Simulation summary

HSE06 hybrid DFT gives Mg4TeSe3 [#160] a calculated electronic band gap of 2.5 eV. r2SCAN meta-GGA gives Ti4CdC3 [#194] a heat of formation of -0.8 eV atom⁻¹. r2SCAN meta-GGA gives the (001) surface of Bi2MnScO6 [P21/c] (remark: may be polar) a surface energy per unit area of 0.7 J/m2. HSEsol, of the electrons alone, at long wavelengths gives NaSrSnNbO6 [#216] a birefringence Δn of 0.000 and an optical index n of 1.994. r2SCAN meta-GGA predicts that Gd4Ga2O9 [#14] (remark: the magnetic order is undecided) has a maximum on-site magnetic moment of 6.86 Bohr magnetons, a magnetic polarization J of 0.00 T and an energy change from FM to the most stable non-FM ordering of -3 meV per magnetic atom. r2SCAN+rVV10 gives Pb3Sn [P-4m2] a width of the energy window where the principal components of Re ε differ in sign of 0.00 eV, a CIELAB chroma C*ab of 11, a perceptual lightness L* of 70, a color coordinate a* of 0.00, a color coordinate b* of -11 and a minimum plasma energy over polarizations of 2.97 eV. r2SCAN meta-GGA gives SrBON [#167] a magnetic moment of 0.0 Bohr magnetons per atom. HSE06 hybrid DFT predicts that NbSiO4 [#141] has a calculated minimum direct band gap of 2.59 eV, a density ρ of 4.83 g/cm^3 and an energy relative to competing phases of 101 meV atom⁻¹. r2SCAN+DMFT at 600 K with a fixed double counting, paramagnetic, from the conductivity under 0.5 eV predicts that TbMn4Si2 [#65] has a plasma energy ħω_p from σ1(ω) below 0.5 eV in dynamical mean-field theory of 3.57 eV. AMSET without the carriers' screening of phonons (r2SCAN's bands fitted to HSE06's, with spin-orbit coupling) gives wurtzite-derived Mg2SbN3 [Cmc21] a ratio of POP to total scattering rate for holes in the pristine crystal at T = 900 K of 80 %, an AMSET peak σS² along the most favorable axis divided by σS² along the least favorable axis at equal p-type doping and 900 K of 3.2, a p-type PF_max (AMSET, best axis, 900 K) of 7.8 μW/(cm K²), a σ (p = 10¹⁹ cm⁻³, 900 K, AMSET) of 3 S/cm and a μh (p = 10¹⁹ cm⁻³, 900 K, AMSET) of 2 cm² V⁻¹ s⁻¹. r2SCAN meta-GGA gives Sr2Pd2Cd [#71] a heat of formation of -0.6 eV atom⁻¹. HSE06 hybrid DFT predicts that Zn3SeS2 [#9] has a calculated electronic band gap of 3.0 eV. r2SCAN meta-GGA gives Li8Au [I4/mmm] a magnetic moment of 0.0 Bohr magnetons per atom. r2SCAN meta-GGA predicts that Fe4CoAl5 [#123] has a calculated electronic band gap of 0.0 eV. r2SCAN with the gap of HSE06, with independent particles gives Al7BN8 [#8] a max. principal RI (λ = 450 nm) of 2.10. r2SCAN+U predicts that A-site-ordered perovskite AgCu3V4O12 has a V/N of 10 Å^3/atom. As measured, it has a volume of 9.64 Å³/atom (300 K, diffraction). HSE06 hybrid DFT predicts that In2CS [#122] has a calculated minimum direct band gap of 1.45 eV. HSE06 hybrid DFT gives Ho2SeS2 [#71] (remark: 4f levels left out) a calculated minimum direct band gap of 3.09 eV. r2SCAN meta-GGA predicts that CaNiRuB2 [#15] has a calculated electronic band gap of 0.0 eV. r2SCAN+U predicts that Bi2VO5 [Ama2] has a V/N of 14 Å^3/atom. perturbation theory (r2SCAN) predicts that TeSe2 [#5] has a high-frequency dielectric constant used as input to AMSET of 15.9. r2SCAN meta-GGA gives SrCaGa4O8 [#44] a total (electronic + ionic) dielectric constant of 13. r2SCAN meta-GGA predicts that TiSnO4 [Cmm2] has a high-frequency relative permittivity used in polaron modelling of 5.06, a static relative permittivity εs entering the polaron model of 28.5 and a ⟨ħω_LO⟩ of 80 meV. r2SCAN meta-GGA predicts that the (0001) surface of VFe4Co [P3m1] has a surface energy per unit area of 2.6 J/m2.